Computed values

At the vdW-DF2 level, CaY2S3O [#8] shows an electron band mass of 1.05 mₑ.
At the r²SCAN+rVV10 level, Zr2SnS5Se [#156] (pressure: 1 GPa) shows a volume of 23 Å3/atom.
According to r²SCANh, Mn2RuC6N6 [#162] (remark: not the ground state) has a theoretical band gap Eg of 4.0 eV.
At the EAM (force field) level, WPtAg [P4/nmm] (+2.4% biaxial strain in the (001) plane) shows a strain energy Es of 3.019 meV atom⁻¹ and a mean in-plane normal stress in the tension-positive convention of 0.899 GPa.
At the AM05 level, SrLiBi [#187] shows a volume of 30 Å3/atom.
At the hybrid DFT (HSE06) level, NbAl2Mn3 [#123] shows a total magnetic moment per atom of 1.5 μB/atom.
At the PET-OMat-S+D3(BJ) (machine-learned potential) level, skippenite (Bi2Se2Te) [R-3m] (+1.5% biaxial strain in the (0001) plane, other dimensions held) (remark: without LO-TO splitting) shows an ω_max(Γ) of 156 cm⁻¹. In the lab, unstrained Bi2Se2Te (rhombohedral tetradymite-type, R-3m) shows a highest zone-centre phonon of 159 cm⁻¹ (300 K, polarised micro-Raman).
According to DFT (r2SCAN), ZrTaW8 [#2] has a theoretical band gap Eg of 0.0 eV.
At the MS-B86bl level, TiTa2Al4 [#139] (remark: doubtful: the average over energy may be far from the value at the Fermi level itself, and can even change the other way) shows a density of states within about 0.2 eV of the Fermi energy of 0.396 states/eV per atom.
According to r²SCAN+D3(BJ)-ATM, Ga2Al2B3P7 [#119] has a volume of 16 Å3/atom.
At the r²SCAN+D3(BJ)-ATM level, Mg3Cd2ZnS6 [#156] shows a formation energy per atom of -1.3 eV per atom.
According to SevenNet-l3i5 (machine-learned potential), ZnGaAsO [#29] has a lowest ω_opt(Γ) (< 0 if imaginary) of 52.10 cm⁻¹.
At the DFT (PBEsol) level, Mg2HgZnTe4 [P-4m2] shows a bulk modulus B0 of 40 GPa.
According to DFT (LDA), SnZrI4Cl2 [P-1] has an electron band mass of 0.32 mₑ.
At the HISS level, Cu4Ni2Sn3Sb3 [#155] (+1% (11-20) biaxial strain) shows a volume of 18 Å3/atom.
According to hybrid DFT (HSE06), magnesium fluorosilicate (MgSiF6) [#225] has a theoretical lowest direct band-gap energy E_dir of 9.953 eV, a G_Hill of 52.07 GPa, a VRH-averaged elastic modulus E of 131.9 GPa, an elastic stiffness coefficient c11 of 221.8 GPa, an elastic stiffness coefficient c12 of 30.25 GPa and an elastic stiffness coefficient c44 of 33.76 GPa.
According to PET-OMAD-S (machine-learned potential), Cd6Si2N [#225] has a bulk modulus B0 of 77 GPa.
According to BLYP, TaNb2 [#65] has a density of states within about 0.2 eV of the Fermi energy of 1.503 states/eV per atom.
At the QSGW level, CsBe4P3 [#123] (+2% uniaxial deformation along [100]) shows a theoretical band gap Eg of 1.7 eV.
According to MACE-MPA-0 (machine-learned potential), YPt6Sb [P4/mmm] has a formation energy per atom of -0.6 eV per atom.
According to DFT (r2SCAN), ordered CaSe0.8Te0.2 [#71] (remark: without LO-TO splitting) has an ω_max(Γ) of 242 cm⁻¹.
According to DFT (PBEsol), RuAg [#51] has a density of states within about 0.2 eV of the Fermi energy of 1.038 states/eV per atom, an average Fermi velocity of 2.949 10⁵ m/s, a Drude plasma energy ħω_p averaged over directions of 4.895 eV and an orientationally averaged ρλ figure of merit of 9.209 10⁻¹⁶ Ω m².
According to optB88-vdW, AlInO2Cl2 [#25] has a volume of 17 Å3/atom.
According to DD-r²SCANH, BaClBr [#129] has a theoretical band gap Eg of 7.3 eV.